{"compound": "α-Zr", "space_group": "P63/mmc, hexagonal", "method": "RPBE", "lowest optical phonon at the zone centre (negative if imaginary) [cm⁻¹]": 75.45}
{"compound": "La2SSe2", "space_group": "P-6m2, hexagonal", "system": "+2.4% (10-10) biaxial strain, out-of-plane dimension fixed", "method": "GW (G0W0 from PBE)", "calculated smallest direct gap [eV]": 2.481}
{"compound": "CuSbSe2", "space_group": "P21/m, monoclinic", "method": "LDA", "remark": "doubtful: it includes the strain energy of another functional's geometry", "energy relative to the P4mm structure [meV/atom]": -129.3}
{"compound": "Pd-Fe compound Pd3Fe", "space_group": "Pm-3m, cubic", "system": "fixed Co3Fe cell", "experimental value": "unstrained Pd3Fe (Cu3Au type, Pm-3m): ordered moment = 2.86 μB (for Fe)", "method": "PBEsol", "elastic constant C12 [GPa]": 606.7, "elastic constant C44 [GPa]": 299.5, "largest spin moment on one atom [μB]": 2.743, "Poisson's ratio (Hill average)": 0.368, "longitudinal speed of sound in a polycrystal [km/s]": 7.976, "transverse speed of sound in a polycrystal [km/s]": 3.641}
{"compound": "Li2AsPS6", "space_group": "Cm", "system": "+2% biaxial strain in the (100) plane", "method": "PBE", "energy relative to the unstrained cell [meV/atom]": 1.174, "mean in-plane stress, positive in tension [GPa]": 0.400}
{"compound": "In5Al2PAs6", "space_group": "Imm2, orthorhombic", "system": "(001)-plane biaxial strain: -0.5%", "method": "PBEsol", "remark": "doubtful: the gap is so narrow that the bands may be inverted", "mean electron mass [electron masses]": 0.02}
{"compound": "high tridymite (SiO2)", "experimental value": "SiO2 (amorphous, fused silica): band gap = 8.9 eV", "method": "HSE06", "calculated band gap [eV]": 7.1}
{"compound": "lead molybdenum oxide (Pb2MoO5)", "space_group": "C2/m, monoclinic", "system": "+3% axial strain in the [100] direction", "method": "PBEsol", "energy relative to the unstrained cell [meV/atom]": 2.325, "uniaxial stress, positive in tension [GPa]": 1.674}
{"compound": "potassium sodium manganese fluoride (K2NaMnF6)", "space_group": "I4/mmm, tetragonal", "method": "PBE+U", "calculated gap between filled and empty bands at the mesh's k-points, which can be wider than the band gap (0 if under 0.1 eV) [eV]": 1.68}
{"compound": "hafnium molybdenum nitride (HfMoN2)", "space_group": "P-6m2, hexagonal", "system": "under 15 GPa pressure", "method": "rSCAN", "calculated band gap [eV]": 0.0}
{"compound": "Ti2V2CN", "space_group": "C2/m, monoclinic", "system": "(001)-plane biaxial strain: -0.5%", "method": "r²SCAN", "longest distance from N to its first shell of neighbours [Å]": 2.064, "strain normal to the (001) plane [%]": 0.307}
{"compound": "SrCd2P2", "space_group": "P-3m1", "method": "SevenNet-0 (machine-learned potential)", "energy of formation [eV per atom]": -0.6}
{"compound": "cobalt platinum ruthenium silicide (Co2PtRuSi4)", "space_group": "Pm, monoclinic", "method": "PBEsol", "energy of formation [eV per atom]": -0.7}
{"compound": "hafnium zirconium oxide (HfZrO4)", "space_group": "P21/c, monoclinic", "system": "(001)-plane biaxial strain: +1.5%", "method": "PBEsol", "volume [Å³ per atom]": 13}
{"compound": "tantalum molybdenum nitride (TaMoN2)", "space_group": "P-6m2, hexagonal", "method": "BLYP", "density of states within about 0.2 eV of the Fermi level [states/eV per atom]": 0.455}
{"compound": "Al", "space_group": "Fm-3m, cubic", "method": "PBEsol+D3(BJ)", "density of states within about 0.2 eV of the Fermi level [states/eV per atom]": 0.371, "mean Fermi velocity [10⁵ m/s]": 14.83}
{"compound": "MnP-type PdSi", "system": "(010)-plane biaxial strain: +1.6%", "method": "PBEsol", "density of states within about 0.2 eV of the Fermi level [states/eV per atom]": 0.267, "energy relative to the unstrained cell [meV/atom]": 3.112, "mean in-plane stress, positive in tension [GPa]": 1.796}
{"compound": "Hf3Se5Te", "system": "2D sheet, strained +1.2% along both in-plane axes", "method": "PBE", "energy relative to the unstrained cell [meV/atom]": 2.631, "mean in-plane stress, positive in tension [N/m]": 0.883}
{"compound": "zirconium carbide (ZrC)", "space_group": "P63mc, hexagonal", "system": "(0001)-plane biaxial strain: -2%", "experimental value": "unstrained ZrC (Fm-3m): volume = 12.98 Å³/atom (298 K, diffraction)", "method": "PET-MAD-S 1.6 (machine-learned potential)", "volume [Å³ per atom]": 16}
{"compound": "lanthanum aluminum silicide (LaAlSi)", "space_group": "I41md, tetragonal", "system": "(001)-plane biaxial strain: -2.4%", "method": "LDA", "calculated band gap [eV]": 0.0}
{"compound": "WAsBr", "space_group": "P3m1, trigonal", "method": "PBEsol", "remark": "doubtful: it includes the strain energy of another functional's geometry", "energy of formation [eV per atom]": 0.1}
{"compound": "chromium palladium nitride (Cr3PdN)", "space_group": "Pm-3m, cubic", "method": "PET-OMat-S (machine-learned potential)", "longitudinal speed of sound in a polycrystal [km/s]": 5.984, "transverse speed of sound in a polycrystal [km/s]": 3.543, "elastic Debye temperature [K]": 516.2}
{"compound": "AlB5P6", "space_group": "Cm", "method": "PBE+D3(BJ)", "hole mass (harmonic mean over directions) [m_e]": 0.306}
{"compound": "27R-SiC", "space_group": "R3m, rhombohedral", "system": "(0001)-plane biaxial strain: +1.2%", "experimental value": "unstrained SiC (27-layer polytype, R3m): volume = 10.34 Å³/atom (diffraction)", "method": "PBEsol", "volume [Å³ per atom]": 11}